Q: What does SCAN give for HfTaVSi6 (P2) (remark: doubtful: it includes the strain energy of another functional's geometry)?
A: The energy of formation is -0.41 eV per atom.

Task: estimate the TPSS result for Mg2Ni (I4/mcm) (remark: doubtful: it includes the strain energy of another functional's geometry).
Answer: energy of formation -0.11 eV per atom
Experiment gives Mg2Ni (P6222) a formation enthalpy of -0.1367 eV/atom (calorimetry).

Q: What does DFT-PBEsol give for TaSbSe5 (P2/m)?
A: The energy of formation is -0.11 eV per atom.

Task: estimate the rev-vdW-DF2 result for CrNbSe4 (P-6m2) (remark: doubtful).
Answer: energy of formation -0.65 eV per atom

Q: What does DFT-r2SCAN give for Ge2Sn5C5 (Cm) (remark: doubtful: it includes the strain energy of another functional's geometry)?
A: The energy of formation is 0.86 eV per atom.

Task: estimate the SevenNet-0 (machine-learned potential) result for ZrGe (Fm-3m).
Answer: energy of formation -0.74 eV per atom

Task: estimate the DFT-r2SCAN result for Ca2Si (P63/mmc) (remark: doubtful: it includes the strain energy of another functional's geometry).
Answer: energy of formation -0.48 eV per atom
When Ca2Si (Pnma) is measured, the formation enthalpy is -168 kJ/mol, or -0.5804 eV/atom (powder, 298 K, Knudsen effusion mass spectrometry and microbalance).

Q: What does DFT (LDA) give for YSc2AlN4 (Cm) (remark: doubtful: it includes the strain energy of another functional's geometry)?
A: The energy of formation is -2.00 eV per atom.

Task: estimate the DFT-r2SCAN result for TaOSe (Cmmm).
Answer: energy of formation -1.66 eV per atom

Task: estimate the MACE-MPA-0 (machine-learned potential) result for MnNbP2 (P-3m1).
Answer: energy of formation -0.75 eV per atom

Q: What does PET-OMAD-S (machine-learned potential) give for TaSiC2 (P3m1)?
A: The energy of formation is 0.02 eV per atom.

Q: What does PET-OMAD-S (machine-learned potential) give for HfTi3Si4 (P21/m)?
A: The energy of formation is -0.85 eV per atom.